We ran PBEsol on K2CdZrO4 (I-4) and found that its atomic volume is 18.6 A^3/atom.
We ran r2SCAN+D3(BJ) on ScCuO2 (P-421m) and found that its atomic volume is 10.8 A^3/atom. In the lab, ScCuO2 (P63/mmc) shows a volume of 12.74 Å³/atom (290 K, diffraction).